KV2H7 (space group Amm2) was studied in DFT-r2SCAN, where its max. atomic moment equals 1.16 μB, its saturation magnetisation μ_0M_s equals 0.00 T and its energy of the lowest non-ferromagnetic order relative to the ferromagnetic state equals -243 meV per magnetic atom.
NaCoS2 (space group I-42d) was studied in DFT-r2SCAN, where its max. atomic moment equals 1.61 μB, its saturation magnetisation μ_0M_s equals 0.00 T, its magnitude of the spin polarisation P at the Fermi energy equals 0.0 % and its energy of the lowest non-ferromagnetic order relative to the ferromagnetic state equals -151 meV per magnetic atom.
Within DFT-r2SCAN, PbSb2O6-type manganese antimonate is found to have a max. atomic moment of 4.32 μB, a saturation magnetisation μ_0M_s of 0.00 T and an energy of the lowest non-ferromagnetic order relative to the ferromagnetic state of -5 meV per magnetic atom. Experiment gives it a saturation moment per atom of 0.5444 μB (powder, in a saturating field, 2.4 K, pulsed-field magnetisation up to 25 T). Experiment gives MnSb2O6 (P321) an ordered moment of 4.12 μB (for Mn, 6 K, neutron powder diffraction).
CaMn₂OsO₆ (space group P1) was studied in DFT-r2SCAN, where its max. atomic moment equals 3.82 μB, its saturation magnetisation μ_0M_s equals 0.61 T and its energy of the lowest non-ferromagnetic order relative to the ferromagnetic state equals 1 meV per magnetic atom.
tetragonal perovskite potassium chromium trifluoride was studied in r2SCAN+rVV10, where its max. atomic moment equals 3.08 μB, its saturation magnetisation μ_0M_s equals 0.00 T and its energy of the lowest non-ferromagnetic order relative to the ferromagnetic state equals -5 meV per magnetic atom. Measurements on KCrF3 (C2/m) find an ordered moment of 3.34 μB (for Cr, at 10 K, by neutron diffraction, on a polycrystal).
Within r2SCAN+U, LiMnSi₂O₆ (space group P2₁/c) is found to have a max. atomic moment of 3.30 μB, a saturation magnetisation μ_0M_s of 0.00 T and an energy of the lowest non-ferromagnetic order relative to the ferromagnetic state of -1 meV per magnetic atom.
Gd₂PtSb₂ (space group P6₃mc) was studied in DFT-r2SCAN, where its max. atomic moment equals 7.09 μB, its saturation magnetisation μ_0M_s equals 0.00 T, its magnitude of the spin polarisation P at the Fermi energy equals 19 % and its energy of the lowest non-ferromagnetic order relative to the ferromagnetic state equals -8 meV per magnetic atom.
Within DFT-r2SCAN, SrPbCu2O4 (space group Imm2) is found to have a max. atomic moment of 0.46 μB, a saturation magnetisation μ_0M_s of 0.00 T, a magnitude of the spin polarisation P at the Fermi energy of 0.0 % and an energy of the lowest non-ferromagnetic order relative to the ferromagnetic state of -37.1 meV per magnetic atom.